With r²SCAN, we obtain for Sn4Cu8Ca3 in P63mc a density of 6.67 g/cm³, an energy above competing phases of 5 meV/atom, a cohesive energy of 3.67 eV/atom and a states at Fermi level of 0.37 per eV per atom. With PBEsol, we obtain for Al4Ga3Si3As6 in R3m a mean linear thermal expansion at 300 K in the full quasi-harmonic approximation by PBEsol of 3.2 10⁻⁶/K and a share of the other modes' expansion at 300 K that stiffening modes cancel, by PBEsol of 49 %. With r²SCAN+rVV10 with independent particles and HSE06's gap, where absorption reaches 1 per μm, we obtain for SiClF2 in P21/c (remark: by direct transitions alone, 0.02 eV above the indirect gap) a photon energy at which absorption reaches 1 per μm of 2.92 eV. With DD-RSH-CAM with spin-orbit coupling, we obtain for BaTeS2 in P-421m a theoretical excess of the least direct gap over the band gap by DD-RSH-CAM of 0.00 eV. With r²SCAN, we obtain for post-perovskite ZnNaF3 a volume of 11.3 Å³ per atom. When ZnNaF3 (Pnma) is measured, the volume is 11.72 Å³/atom (293 K, diffraction). With r²SCAN+rVV10, we obtain for TeSe in P1 an energy of formation of -0.01 eV per atom. Calculations on ZnSb2O4 in P42/mbc with r²SCAN with independent particles and HSE06's gap, where absorption reaches 1 per μm (remark: by direct transitions alone, 0.13 eV above the indirect gap) yield a photon energy at which absorption reaches 1 per μm of 3.75 eV. Calculations on ThCs2O3 in C2/m with r²SCAN yield an energy of formation of -2.69 eV per atom.